tetragonal MnGe4Se2Te3 in I4mm, No. 107, under uniaxial strain of +2% in the [001] direction by DFT-PBE (remark: doubtful) → net spin moment 0.5 μB/atom
h-boron nitride by GFN1-xTB (tight binding) → effective mass of electrons 0.71 m_0
Sr2CdInBi4 in I-4m2 by DFT (LDA) → average DOS within approximately ±0.2 eV of the Fermi level 0.302 states/eV per atom
orthorhombic Ba2BiNbO6 in Pmm2, No. 25 by DFT (LDA) → calculated direct band gap 2.203 eV [experimental value: Ba2BiNbO6 (double perovskite, R-3): smallest direct gap = 3.24 eV (film, UV-vis transmission and reflection)]
rhombohedral Lu2GaAlO6 in R3, No. 146 by DFT-PBEsol (remark: doubtful) → calculated direct band gap 3.892 eV
trigonal SnGe2SiO8 in P3, No. 143, at 10 GPa by DFT-PBE → volume per atom 16 Å³ per atom
trigonal TaSiC2 in P3m1, No. 156, P3m1 ordered phase, 38% dissimilar pairs by PET-OMat-S (machine-learned potential) → formation energy from the elements 0.0 eV atom⁻¹
orthorhombic NbV2W3 in Cmmm, No. 65 by DFT (LDA) → calculated density 13.98 g/cm^3, avg. NN distance rNN 2.608 angstrom, unit cell dimension a 3.102 angstrom, lattice constant b 4.424 angstrom, length of lattice vector c 12.92 angstrom, mean Nb-site bond distance (CN = 14) 2.924 angstrom
tetragonal Eu3In2O5F2 in I4/mmm, No. 139 by HSE03 → net spin moment 1.7 μB/atom
Ni3Ir in Pmm2, on the lattice of Ru3Ir by DFT-r2SCAN → net spin moment 0.9 μB/atom
rhombohedral Ca3AsPO8 in R3m, No. 160 by DFT-PBEsol (remark: doubtful) → hole effective mass (harmonic mean over directions) 2.332 m_0
TiIr2Al3 in P-3m1 by DFT-PBE → average DOS within approximately ±0.2 eV of the Fermi level 0.626 states/eV per atom
orthorhombic PtAgCuNi in Pmmm, No. 47 by PET-OMat-S (machine-learned potential) → volume per atom 14 Å³ per atom
gold by r2SCAN+rVV10 → average DOS within approximately ±0.2 eV of the Fermi level 0.271 states/eV per atom, Fermi-surface average of vF 14.17 10⁵ m/s, arithmetic mean of the Voigt and Reuss shear moduli 20.69 GPa, E_Hill 59.60 GPa, second-order elastic constant C11 181.5 GPa, second-order elastic constant C12 157.9 GPa [experimental value: shear modulus = 27 GPa (fcc), Young's modulus = 81 GPa (fcc), C11 = 192.5 GPa (single crystal, 300 K), C12 = 164.5 GPa (single crystal)]
C54 titanium disilicide in Fddd, No. 70, at 8 GPa by DFT-PBEsol → volume per atom 13 Å³ per atom [experimental value: TiSi2 (Fddd) at ambient pressure: volume = 14.14 Å³/atom (diffraction)]
orthorhombic RbKAl2H8 in Cmmm, No. 65 by HSE06+D3(BJ) → calculated E_gap 3.4 eV
GaIn5N6 in P3m1, +1.5% biaxial strain in the (11-20) plane by GFN1-xTB (tight binding) → volume per atom 17 Å³ per atom
YAlTaNbO8 in P2 by DFT-r2SCAN → calculated direct band gap 3.913 eV
trigonal Na14MnFeO9 in P3, No. 143 by PBE+U → unit cell dimension a 6.769 angstrom, length of lattice vector c 9.458 angstrom
trigonal AlBN2 in P3m1, No. 156, at 4.5 GPa by PBE+D3(BJ) → relative volume variation -9.469 %
tetragonal Ba2ZrPbO6 in P4/mmm, No. 123, +3% axial strain along [001] at fixed cross-section by PW91 → E(ε) − E(0) 9.616 meV/atom, uniaxial stress (+ tensile, − compressive) 6.056 GPa
trigonal MnFeCo in P3m1, No. 156, +2.4% axial strain along [11-20] at fixed cross-section by MEAM (force field) → E(ε) − E(0) 5.165 meV/atom, uniaxial stress (+ tensile, − compressive) 5.687 GPa
MoTe2, sheet by DFT (LDA) → frequency of the lowest Γ-point optical mode (negative values denote imaginary frequencies) 119.4 cm⁻¹
monoclinic Zn2GeSiN4 in Pc, No. 7, under uniaxial strain of +1% in the [001] direction by DFT-PBEsol → effective mass of electrons 0.25 m_0
orthorhombic Hf4ZrC2N3 in Imm2, No. 44 by MACE-MPA-0 (machine-learned potential) → formation energy from the elements -1.5 eV atom⁻¹
Y3ScNi4Sb4 in P-43m by MACE-MPA-0 (machine-learned potential) (remark: without LO-TO splitting) → highest optical phonon frequency at Γ 209 cm⁻¹
orthorhombic Al3As2Sb in Imm2, No. 44, ε_biax = +1% in the (001) plane by SevenNet-l3i5 (machine-learned potential) → E(ε) − E(0) 1.284 meV/atom, average in-plane stress (σxx + σyy)/2 (tensile > 0) 0.786 GPa
rhombohedral AsRuO3 in R3m, No. 160, ε_biax = +1.6% in the (0001) plane by DFT-PBE → average DOS within approximately ±0.2 eV of the Fermi level 0.610 states/eV per atom
tetragonal K2NaScF6 in P4/mmm, No. 123, P4/mmm ordered phase, 33% dissimilar pairs by DFT-PBE → calculated E_gap 3.8 eV
VSnSe3S, sheet, +1.6% biaxial strain in its plane by MACE-MPA-0 (machine-learned potential) → E(ε) − E(0) 3.533 meV/atom, average in-plane stress σ2D (+ tensile, − compressive) 0.848 N/m
hexagonal Pd8Ge3Si in P-6m2, No. 187, lattice parameters set to Ni8Ge3Si values by DFT-PBEsol → average DOS within approximately ±0.4 eV of the Fermi level 0.315 states/eV per atom
orthorhombic Ni3AgCu2Sn2 in Cmmm, No. 65, ε_biax = -0.8% in the (100) plane by DFT-PBE → volume per atom 14 Å³ per atom